According to DFT-r2SCAN, CaSn3(P2O7)2 (space group P21/c) has a computed smallest valence-to-conduction band separation at the same k-point of 2.48 eV and a computed E_gap with SO coupling of 2.45 eV.
At the DFT-HSE06 level, delafossite AgRhO2 shows a computed smallest valence-to-conduction band separation at the same k-point of 2.45 eV and a computed E_gap with SO coupling of 2.11 eV. As measured, it has a band gap of 1.7 eV (powder, diffuse reflectance).
According to DFT-HSE06, Fe(CF3SO3)2·6H2O (space group P-1) has a computed smallest valence-to-conduction band separation at the same k-point of 4.44 eV.
At the DFT-HSE06 level, β-LiUO2(AsO4) shows a computed smallest valence-to-conduction band separation at the same k-point of 4.60 eV, a computed E_gap with SO coupling of 4.33 eV and a computed smallest same-k valence-to-conduction gap with SOC of 4.36 eV.